Simulation summary

Calculations on the (100) surface of tetragonal As₄CZr₄ (space group I4/mmm) (9.3 Å thick film) with DFT-PBE yield a theoretical band gap of 0.23 eV.
With DFT-PBEsol, we obtain for a 2D sheet of bismuth triiodide a formation enthalpy of -0.67 eV per atom.
Calculations on the neutral selenium vacancy (VSe) (next to 3 W) in hexagonal MoSe₄W (space group P6̄m2) (simulation box of 24 atoms) with TPSS yield a theoretical largest spacing between adjacent energy levels near the Fermi level of 0.544 eV and a theoretical electronic gap between occupied and empty levels of 0.544 eV. In the lab, Mo0.5W0.5Se2 (monolayer, P63/mmc) shows an optical gap of 1.65 eV (monolayer, 12 K, photoluminescence).
Calculations on the (101̄0) surface of merenskyite (palladium ditelluride) (10.6 Å thick film) with DFT-r2SCAN (remark: doubtful: it includes the strain energy of another functional's geometry) yield a surface energy σ of 0.36 J/m^2.
With DFT-PBE, we obtain for rhombohedral NdY (space group R3̄m) (remark: not the ground state) a lattice parameter a of 3.614 Å, a length of lattice vector c of 17.83 Å, a density of 5.761 g/cc, an average nearest-neighbour interatomic distance of 3.614 Å and a min. internuclear distance of 3.614 Å.
With PBE+D3(BJ), we obtain for the neutral selenium vacancy (VSe) (3-fold site) in triclinic Sb₄Se₃Te₃ (space group P1̄) (simulation box of 30 atoms) a theoretical electronic gap between occupied and empty levels of 0.196 eV.
Calculations on monoclinic Ga₂SSe (space group C2/m) with r²SCAN+rVV10 yield an electron effective mass m* of 0.18 m_0.
Calculations on the (112̄0) surface of rhombohedral Al₂AsP (space group R3m) (5.9 Å thick film) with DFT-PBEsol yield an ionisation energy of 5.46 eV.
With DFT (LDA), we obtain for the (101̄0) surface of aluminum nitride (10.8 Å thick film) a theoretical band gap of 2.90 eV. When bulk AlN (2H, P63mc) is measured, the band gap is 6.2 eV (300 K).
With HSE06@PBE, we obtain for trigonal AlAs₃BGa (space group P3m1) a theoretical largest spacing between adjacent energy levels near the Fermi level of 0.985 eV and a theoretical electronic gap between occupied and empty levels of 0.985 eV.
With DFT-PBE, we obtain for the (100) surface of orthorhombic CNNb₂ (space group Imm2) (4.5 Å thick film) an average nearest-neighbour interatomic distance of 2.102 Å, a slab thickness between the outermost nuclei of 2.790 Å and a min. internuclear distance of 2.034 Å.
Calculations on the (110) surface of orthorhombic HfS₄Sn (space group Imma) (5.1 Å thick film) with HSE06@PBE yield an ionisation energy of 6.62 eV.
Calculations on the (010) surface of orthorhombic CuGe₂Ir (space group Pnnm) (9.8 Å thick film) with DFT-PBEsol yield an average nearest-neighbour interatomic distance of 2.452 Å, a slab thickness between the outermost nuclei of 8.387 Å and a min. internuclear distance of 2.396 Å.
Calculations on the (010) surface of monoclinic silver telluride (4.4 Å thick film) with DFT (LDA) yield a theoretical smallest direct gap of 0.249 eV.
With AM05, we obtain for the (010) surface of orthorhombic CoFe₂ (space group Fmmm) (4.0 Å thick film) (remark: doubtful: it includes the strain energy of another functional's geometry) a surface energy σ of 2.97 J/m^2.
Calculations on the (11-20) surface of PbSiGe2 (space group R3m) (4.2 Å film) with RPBE (remark: doubtful: it includes the strain energy of another functional's geometry) yield a surface energy σ of 0.41 J/m^2.
Calculations on the (101̄0) surface of hexagonal tungsten mononitride (space group P6₃mc) (10.1 Å thick film) with rSCAN yield a near-Fermi-level density of states (DOS, window half-width ≈ 0.4 eV) of 0.582 states/eV per atom.
With PBEsol+D3, we obtain for a 2D sheet of trigonal SSnTe (space group P3m1) (2-layer) a near-Fermi-level density of states (DOS, window half-width ≈ 0.2 eV) of 0.349 states/eV per atom.
Calculations on the (001) surface of orthorhombic MgPb (space group Pmma) (10.7 Å thick film) with DFT (LDA) yield a near-Fermi-level density of states (DOS, window half-width ≈ 0.2 eV) of 0.411 states/eV per atom.
Calculations on iodine substituting for selenium (ISe) in rock-salt lead selenide (space group Fm3̄m) (6.25% I doping) with rev-vdW-DF2 yield a lattice parameter a of 6.207 Å, an avg. dopant–NN distance (6 neighbors) of 3.279 Å and a relative change in mean atomic volume of 1.839 %.
Calculations on rhombohedral PbSSeSn (space group R3m) with DFT-PBE yield a volume per atom of 27.5 Å^3/atom.
With DFT-PBEsol, we obtain for the neutral hydrogen self-interstitial (Hᵢ) in orthorhombic lithium hydrosulfide (space group Ama2) (simulation box of 48 atoms) a maximum host-atom displacement of 1.480 Å.
Calculations on the (001) surface of orthorhombic antiperovskite AsCa₃N (13.3 Å thick film) with MACE-MPA-0 (machine-learned potential) yield a surface energy σ of 0.78 J/m^2.
With DFT-PBEsol, we obtain for the neutral selenium vacancy (VSe) (site 4 of 4) in orthorhombic Se₈TaW₃ (space group Pmm2) (simulation box of 24 atoms) (remark: doubtful) a near-Fermi-level density of states (DOS, window half-width ≈ 0.4 eV) of 0.308 states/eV per atom.